{"compound": "Sr₂CuAuAl₄", "space_group": "Amm2", "method": "DFT (r2SCAN)", "(ρλ)_max (worst transport axis) [×10⁻¹⁶ Ω m²]": 20.8}
{"compound": "MgTaNiIr", "space_group": "F4̄3m", "method": "DFT (r2SCAN)", "mean Bader charge on magnesium atoms [e]": 1.61, "mean Bader charge on tantalum atoms [e]": 1.32, "mean Bader charge on nickel atoms [e]": -0.65, "mean Bader charge on iridium atoms [e]": -2.28}
{"compound": "La₂Pd₂Pt₆Sb", "space_group": "Amm2", "method": "DFT (r2SCAN)", "mean Bader charge on lanthanum atoms [e]": 1.76, "mean Bader charge on palladium atoms [e]": -0.24, "mean Bader charge on platinum atoms [e]": -0.59, "mean Bader charge on antimony atoms [e]": 0.50}
{"compound": "Tl5Cu14Se10", "space_group": "C2/m", "method": "DFT (r2SCAN)", "unscreened intraband plasma energy [eV]": 1.18, "lowest principal unscreened plasma frequency [eV]": 0.56, "energy of the lowest-lying plasmon [eV]": 12.97, "fraction of incident sunlight absorbed by an opaque specimen [%]": 65, "visible light transmittance of a 10 nm film [%]": 38, "hyperbolic bandwidth [eV]": 0.18}
{"compound": "La2Rh2Zn", "space_group": "C2/c", "method": "DFT (r2SCAN)", "bulk modulus K [GPa]": 86}
{"compound": "MgCdSnF₆", "space_group": "P312", "method": "DFT (r2SCAN)", "EFG Vzz (Sn) [×10²¹ V/m²]": -0.24, "quadrupole asymmetry parameter for tin": 0.00, "EFG Vzz (F) [×10²¹ V/m²]": -5.40, "quadrupole asymmetry parameter for fluorine": 0.46}
{"compound": "ZrGeCl6", "space_group": "C2/m", "method": "r2SCAN+rVV10", "Zr 4d electron count per atom (filled states)": 2.4, "Ge 4s electron count per atom (filled states)": 1.9, "Ge 4s-band center vs. VBM (occupied states) [eV]": -5.79, "Ge 4p electron count per atom (filled states)": 1.5, "Cl 3p electron count per atom (filled states)": 5.4, "Cl 3p-band center vs. VBM (occupied states) [eV]": -2.61}
{"compound": "HgSb₂I₆", "space_group": "P3̄1m", "method": "r2SCAN+rVV10", "hull distance [meV/atom]": 94, "cohesive energy (E_coh) [eV per atom]": 1.92, "crystal density [g/cm³]": 4.90, "formation energy with SOC [eV per atom]": -0.226}
{"compound": "K₃Na₂SnBi₃", "space_group": "Ibca", "method": "r2SCAN+rVV10", "mean Bader charge on potassium atoms [e]": 0.75, "mean Bader charge on sodium atoms [e]": 0.78, "mean Bader charge on tin atoms [e]": 0.03, "mean Bader charge on bismuth atoms [e]": -1.28}
{"compound": "CuPd₄Se₈", "space_group": "R3̄m", "method": "DFT (r2SCAN)", "real relative permittivity (n² − k²) at 633 nm": -3.4, "absorptive part ε2 of the complex permittivity for 633 nm light": 21}
{"compound": "Rb₂MnVF₆", "space_group": "Fm3̄m", "method": "r2SCAN+U", "electron band mass [m_e]": 0.50}
{"compound": "CaFe₄B₄", "space_group": "P4₂/n", "method": "DFT (r2SCAN)", "B–B nearest-neighbor distance [Å]": 1.73, "shortest Fe–B distance [Å]": 2.00, "shortest Ca–B distance [Å]": 2.71}
{"compound": "Cu₆Ga₂Al", "space_group": "C2/m", "method": "DFT (r2SCAN)", "DOS at the Fermi level [per eV per atom]": 0.22}
{"compound": "Ba(IO₃)F", "space_group": "P2₁/c", "method": "r2SCAN+rVV10", "formation energy from the elements [eV per atom]": -1.97}
{"compound": "Sr₄Ir₂Zn₃", "space_group": "C2/m", "method": "DFT (r2SCAN)", "shortest Ir–Zn distance [Å]": 2.52, "shortest Sr–Ir distance [Å]": 2.94}
{"compound": "Na₃CoF₇", "space_group": "Cm", "method": "r2SCAN+U", "average volume per atom [Å^3/atom]": 12.7}
{"compound": "CsPaV₂O₇", "space_group": "P4/mmm", "method": "DFT (r2SCAN)", "valence-band separation Ev1 − Ev2 within the VBM spin channel [eV]": 0.11}
{"compound": "Ag₂MgFeF₇", "space_group": "Imma", "method": "r2SCAN+U", "average spin moment ms per Fe site including the moments it induces [Bohr magnetons]": 5}
{"compound": "Hf₂AlSn₃", "space_group": "Amm2", "method": "DFT (r2SCAN)", "DOS at the Fermi level [per eV per atom]": 0.27}
{"compound": "Na₃InPu₃Se₈", "space_group": "R3̄m", "method": "r2SCAN+rVV10", "In 5s PDOS at EF (states/eV/In atom)": 0.006, "In 5p PDOS at EF (states/eV/In atom)": 0.001, "Pu 6d PDOS at EF (states/eV/Pu atom)": 0.040, "Pu 5f PDOS at EF (states/eV/Pu atom)": 2.71, "Se 4p PDOS at EF (states/eV/Se atom)": 0.034}
{"compound": "Al₂GeSe", "space_group": "I4̄2d", "method": "DFT (r2SCAN)", "bulk modulus K [GPa]": 63}
{"compound": "MnSbO₂(PO₄)", "space_group": "Pbcn", "system": "Sb-121 Moessbauer spectrometry", "method": "DFT (r2SCAN)", "chemical isomer shift of antimony with respect to InSb [mm/s]": 8.43, "quadrupolar coupling constant at the Sb nucleus [mm/s]": 4.67, "EFG Vzz (Sb) [×10²¹ V/m²]": -10.6, "quadrupole asymmetry parameter for antimony": 0.86}
{"compound": "CrRh₄CuAl₂", "space_group": "P4/mmm", "method": "DFT (r2SCAN)", "C11 [GPa]": 363, "C12 [GPa]": 101, "C13 [GPa]": 174, "C33 [GPa]": 289, "C44 [GPa]": 132, "C66 [GPa]": 63.5}
{"compound": "K₃Ni₂O₄", "space_group": "P2₁/m", "method": "r2SCAN+U", "electron band mass [m_e]": 18.00}
{"compound": "RbNaSO4", "space_group": "P21/m", "method": "DFT (r2SCAN)", "electron DOS effective mass [m_e]": 0.50, "conduction-band effective DOS at 300 K [cm^-3]": 8.9e+18, "E_CB2 − E_CB1 [eV]": 2.21, "effective mass of a hole (m*h) [m_e]": 4.9, "mdh* [m_e]": 6.2, "NV (300 K) [cm^-3]": 3.9e+20}
{"compound": "PtCuZnAl", "space_group": "F4̄3m", "method": "DFT (r2SCAN)", "mean ε2 over 800–2500 nm (interband only, no Drude term)": 16}
{"compound": "alpha-MnAs", "space_group": "P6₃/mmc", "method": "DFT (r2SCAN)", "plasma energy ħω_p [eV]": 5.11, "rms Fermi velocity ⟨v_F²⟩^(1/2) [×10⁵ m/s]": 6.67, "electrical resistivity times electron MFP [×10⁻¹⁶ Ω m²]": 13.4, "smallest intraband plasma frequency [eV]": 4.98, "largest intraband plasma frequency [eV]": 5.36, "ρλ product along the best axis [×10⁻¹⁶ Ω m²]": 11.9, "expt.": "plasma energy = 3.03 eV (polycrystal, optical measurement)"}
{"compound": "Cs3Na2NpS6", "space_group": "C2/m", "method": "hybrid DFT (HSE06)", "theoretical direct gap Eg^dir [eV]": 1.75, "theoretical band gap including spin-orbit coupling [eV]": 1.41, "theoretical minimum direct band gap with spin-orbit coupling [eV]": 1.41}
{"compound": "CaAl4Si2O11", "space_group": "Cc", "method": "DFT (r2SCAN)", "average volume per atom [Å^3/atom]": 9.0}
{"compound": "Mg₂Au₄ZnIn", "space_group": "R3̄m", "method": "DFT (r2SCAN)", "unsigned quadrupole coupling constant (QCC) of Zn [MHz]": 3.12, "maximum zinc nuclear quadrupole resonance (NQR) frequency [MHz]": 0.936, "EFG Vzz (In) [×10²¹ V/m²]": 1.63, "quadrupole asymmetry parameter for indium": 0.00, "unsigned quadrupole coupling constant (QCC) of In [MHz]": 30.4, "maximum indium nuclear quadrupole resonance (NQR) frequency [MHz]": 5.06}
{"compound": "SrCaAg", "space_group": "Pnma", "method": "DFT (r2SCAN)", "Ag 4d electron count per atom (filled states)": 9.9, "centre of gravity of the occupied Ag 4d states with respect to the Fermi energy [eV]": -4.96}
{"compound": "CsNaC2", "space_group": "Pbcm", "method": "r2SCAN shifted to the HSE06 gap", "refractive index at 589 nm for light polarized along a": 1.82, "index of refraction along b at a wavelength of 589 nm": 1.74, "RI at 589 nm (along c)": 1.69}